- PtSeTe in P-3m1, trigonal: r2SCAN meta-GGA (remark: doubtful) density of electronic states g(E) within roughly 0.4 eV on either side of the Fermi level 0.318 states/eV per atom
- Ba3AlNbO7 in I4mm, neutral Li interstitial, 24-atom cell: DFT (PBEsol) calculated widest DOS gap near the Fermi level E<sub>F</sub> 1.747 eV, calculated gap between the highest occupied and lowest unoccupied levels 0.000 eV
- ordered Mg<sub>0.5</sub>Zn<sub>0.5</sub>O in C2/m, monoclinic, nitrogen incorporated on the oxygen sublattice (N<sub>O</sub>) (next to 3 Mg and 3 Zn), 1/16 substitution: DFT (PBEsol) a-axis lattice constant 9.974 angstrom, lattice parameter b 3.007 angstrom, c 5.188 angstrom, doped-site bond distance d<sub>avg</sub>, averaged over the 6 nearest neighbours 2.107 angstrom, volume change per atom 0.339 %
- InS (indium monosulfide) in P-6m2, hexagonal, free-standing 2D crystal, 1-layer-thick film: DFT-LDA electron affinity χ 4.85 eV
- rock-salt AlAs in Fm-3m: PET-OMat-S (machine-learned potential) volume 18.7 A^3/atom [experimental value: AlAs (F-43m): volume = 22.67 Å³/atom (diffraction)]
- cristobalite-like germanium diselenide(110) in I-42d, tetragonal, 8.1 Å slab: DFT-LDA IP 6.20 eV
- PbGeBi<sub>2</sub>Te<sub>5</sub> in P1, triclinic: PET-OMAD-S (machine-learned potential) modulus of rigidity (Hill average) 15.74 GPa, Young's modulus (Voigt–Reuss–Hill average) 40.05 GPa, highest zone-center phonon frequency of the computed cell 149.8 cm^-1, VRH Poisson's ratio 0.273, aggregate compressional wave velocity V<sub>P</sub> 2.593 km/s, polycrystalline shear wave velocity 1.450 km/s
- InGaAlN<sub>3</sub>(001) in P2<sub>1</sub>, monoclinic, 9.8 Å slab: PBE0@PBE electron affinity χ 3.82 eV
- TiMoSSe<sub>3</sub> in P3m1, trigonal: PBE+D3(BJ) a-axis lattice constant 3.319 angstrom, c 24.74 angstrom
- IrCoGeSi(001) in P2<sub>1</sub>, monoclinic, 4.7 Å slab: r2SCAN meta-GGA density of electronic states g(E) within roughly 0.2 eV on either side of the Fermi level 0.338 states/eV per atom
- GaN, (110) film, about 8 Å thick, with Al for the outermost Ga: DFT (PBE) IP 5.31 eV
- Hf<sub>3</sub>S<sub>3</sub>Te<sub>2</sub>Se, free-standing 2D crystal: HSE06 hybrid DFT electron affinity χ 4.59 eV
- Pb3Cd2Te5 in C2/m: PET-OMAD-S (machine-learned potential) ΔH<sub>f</sub> -0.33 eV atom⁻¹
- Ge<sub>3</sub>Si<sub>11</sub> in Cm, monoclinic, neutral missing germanium atom (V<sub>Ge</sub>) (site 3 of 3), 56-atom supercell: RPBE M<sub>tot</sub> per cell 0.088 Bohr magnetons, largest atomic spin magnetic moment 0.009 Bohr magnetons
- TiTaS2Te2 in C2/m, sheet, 2 layers: r²SCAN+rVV10 calculated VBM–CBM gap 0.00 eV
- GeBi2Te4 in R-3m, sheet, 2 layers: rVV10 calculated smallest valence-to-conduction band gap at the same k-point 0.603 eV [experimental value: bulk GeBi2Te4 (R-3m): band gap = 0.18 eV]
- TaNbN in P31m, trigonal: r2SCAN meta-GGA a-axis lattice constant 5.298 angstrom, c 4.959 angstrom
- Mg<sub>2</sub>SiSe<sub>6</sub>S in R3, rhombohedral, free-standing 2D crystal, 3-layer-thick film: DFT-LDA (remark: doubtful) WF 5.35 eV
- GeSi<sub>2</sub>C<sub>2</sub>Sn in I-4m2, tetragonal, neutral missing silicon atom (V<sub>Si</sub>), 30-atom supercell: BLYP density of electronic states g(E) within roughly 0.4 eV on either side of the Fermi level 0.175 states/eV per atom
- α-mercurous molybdate, free-standing 2D crystal, 1-layer-thick film: HSE06@PBE calculated smallest valence-to-conduction band gap at the same k-point 3.910 eV
- Ga<sub>3</sub>AlAs<sub>3</sub>Sb in Pm, monoclinic, cadmium incorporated on the aluminum sublattice (Cd<sub>Al</sub>), 1/4 substitution: DFT (PBEsol) calculated gap between the highest occupied and lowest unoccupied levels 0.000 eV
- MgLiBi(110) in F-43m, cubic, 11.4 Å slab: PBE+D3(BJ) WF 3.31 eV
- NbC (niobium carbide), (001)-oriented slab, ~11 Å thick, outermost Nb replaced by Hf: rSCAN (remark: doubtful) WF 3.31 eV
- NaSr<sub>2</sub>O<sub>6</sub>Cl in Fm-3m, cubic: HSE06@PBE (remark: doubtful) calculated widest DOS gap near the Fermi level E<sub>F</sub> 3.176 eV